Formula, Space group, Case, Theory, Remark, Mean atomic volume [Å^3/atom], observed
cobalt monoboride (CoB), I41/amd, (001) in-plane biaxial strain of -0.5%, MACE-MPA-0 (machine-learned potential), -, 7.8, unstrained CoB (Pnma): volume = 7.86 Å³/atom (diffraction)
Cd5Hg3Se6Te2, R3m, -0.75% uniaxial strain along [1-100], PBEsol, -, 29.8, -
C4CrSiTi2, P3m1, -, r2SCAN, -, 11.9, -
AlFeNi5, P4/mmm, -, r2SCAN, not the ground state; doubtful, 11.9, -
Sr2TeCl2, P-3m1, -, HSE06+D3(BJ), -, 30.6, -
NbGeO4, Cmmm, -1% biaxial strain in the (001) plane, PET-OMAD-S (machine-learned potential), -, 10.4, -
CGe10SiSn4, P1, -, PBEsol, -, 23.7, -
CGeSi4, P3m1, -, LDA, -, 15.9, -